Simulation summary

- Ba2HfZrO6 (P4/mmm), +4.5% uniaxial strain along [100]: HSE06@PBE calculated band gap 4.82 eV
- rock-salt CaS: DFT (r2SCAN) calculated smallest direct gap 3.637 eV [experiment: smallest direct gap = 5.34 eV]
- MnB4 (Immm), FM state: DFT (LDA) lattice constant a 2.905 Å, lattice constant b 4.555 Å, lattice constant c 5.302 Å, density 4.646 g/cm³, mean distance to the nearest neighbour 1.758 Å [experiment: MnB4 (C2/m): density = 4.45 g/cm³ (X-ray density)]
- Li2SnN2 (P-3m1), uniaxial strain ∥ [0001]: +0.5%: GW (G0W0 from LDA) calculated smallest direct gap 3.315 eV
- ordered GaSe0.5S0.5 (R3m): PBE+D3(BJ) (remark: without LO-TO splitting) highest zone-center phonon frequency 331 cm⁻¹ [experiment: GaSe0.5S0.5 (alloy, layered hexagonal, P63/mmc): highest zone-centre phonon = 340 cm⁻¹ (Raman spectroscopy)]
- Sc2CaHfO6 (R3): DFT-PBE hole mass (harmonic mean over directions) 2.178 m_e
- ordered Hf0.375Ti0.625N (Pmmm): DFT (r2SCAN) density of states within about 0.4 eV of the Fermi level 0.412 states/eV per atom
- MgCdCo4O8 (F-43m): revPBE (remark: doubtful: it includes the strain energy of another functional's geometry) formation energy -1.11 eV per atom
- Ge4C (C2/m): GFN1-xTB (tight binding) (remark: without LO-TO splitting) highest zone-center phonon frequency 508 cm⁻¹
- GaAl2P3 (P3m1), biaxial ε_∥ = -1.6%, (0001) plane: GFN1-xTB (tight binding) energy relative to the unstrained cell 5.185 meV/atom, mean in-plane stress, positive in tension -2.534 GPa
- CsBi2 (Fd-3m): DFT-PBE volume 39.7 Å³ per atom
- AlHO2, isolated sheet: DFT-PBE lowest optical phonon at the zone centre (negative if imaginary) 127.6 cm⁻¹
- MnVC2 (P-6m2), uniaxial strain ∥ [0001]: -3%: DFT-PBEsol lattice constant a 2.708 Å, lattice constant c 5.125 Å, density 6.627 g/cm³, mean distance to the nearest neighbour 1.997 Å, shortest distance from Mn to its first shell of neighbours 1.971 Å, longest distance from Mn to its first shell of neighbours 1.971 Å
- WMoSe2Te2 (P-6m2), biaxial ε_∥ = +1.2%, (0001) plane: PBEsol0 calculated band gap 1.74 eV
- Ce2FeAlO6 (P4/mmm): DFT-PBE volume 11.0 Å³ per atom
- MnFe3Co2Ni2 (Fmmm): DFT-PBE net magnetic moment 2.05 μB per atom
- Ta4CN (P31m): DFT-PBE (remark: doubtful: it includes the strain energy of another functional's geometry) energy relative to the P312 order -2.220 meV/atom
- ordered Mg0.75Zn0.25S (Cmmm): DFT-PBE density 3.150 g/cm³, mean distance to the nearest neighbour 2.587 Å, lattice constant a 7.342 Å, lattice constant b 10.41 Å, lattice constant c 3.675 Å, mean distance from the S site to its 6 nearest neighbours 2.599 Å
- ordered Zr0.25Ti0.75Se2 (P-4m2), biaxial ε_∥ = -2%, (100) plane: GFN1-xTB (tight binding) volume 22.2 Å³ per atom
- Ni3Fe (R-3m), biaxial ε_∥ = -1.5%, (0001) plane: DFT-PBE density of states within about 0.2 eV of the Fermi level 1.180 states/eV per atom, mean Fermi velocity 2.816 10⁵ m/s, spin polarisation near the Fermi level -59.52 %, largest spin moment on one atom 2.310 μB [experiment: unstrained Ni3Fe (phase not stated): ordered moment = 2.91 μB (for Fe)]
- C15 MgCu2: DFT-PBEsol volume 14.0 Å³ per atom [experiment: volume = 14.42 Å³/atom (diffraction)]
- SnSi2O6 (C2): AM05 hole mass (harmonic mean over directions) 2.931 m_e
- willemite-II Si3N4 (I-43d), under 3 GPa pressure: DFT-PBEsol volume 9.5 Å³ per atom [experiment: Si3N4 (P63/m) at ambient pressure: volume = 10.42 Å³/atom (diffraction)]
- CaSnSe2Te, isolated sheet, using the PbSnSe2Te cell parameters: DFT (r2SCAN) (remark: doubtful) work function 5.39 eV
- NaLiNb2O6 (R3): mBJ (remark: doubtful: the k-points may have missed a band edge, or a crossing of bands) mean electron effective mass 1.54 electron masses
- scheelite-type NaLaW2O8 (I-4), under uniaxial strain of +3% in the [001] direction, other dimensions fixed: DFT-PBE mean distance to the nearest neighbour 1.937 Å, shortest distance from Na to its first shell of neighbours 2.622 Å, longest distance from Na to its first shell of neighbours 2.641 Å
- CdZn2S3 (R3), biaxial ε_∥ = +1%, (0001) plane: Stillinger-Weber (force field) volume 21.7 Å³ per atom
- WN (P6_3mc), biaxial ε_∥ = -1.2%, (0001) plane: DFT-PBEsol density of states within about 0.2 eV of the Fermi level 0.650 states/eV per atom, mean Fermi velocity 4.125 10⁵ m/s, energy relative to the unstrained cell 5.151 meV/atom, mean in-plane stress, positive in tension -5.833 GPa
- LaSO (Cmce), uniaxial strain ∥ [100]: -0.75%: DFT (r2SCAN) (remark: without LO-TO splitting) highest zone-center phonon frequency 503 cm⁻¹ [experiment: unstrained LaSO (Cmce): highest zone-centre phonon = 498 cm⁻¹ (powder, Raman)]
- Pb4SnSe5 (I4/mmm), +2% biaxial strain in the (001) plane: GFN1-xTB (tight binding) volume 26.2 Å³ per atom
- WReTe4, sheet: DFT-PBE mean distance to the nearest neighbour 2.711 Å, height between the outermost atoms 4.056 Å, lattice constant a 3.412 Å, lattice constant b 6.300 Å, mean distance from the Re site to its 6 nearest neighbours 2.729 Å
- Nb5P6 (P63/mcm): optB88-vdW density of states within about 0.4 eV of the Fermi level 0.511 states/eV per atom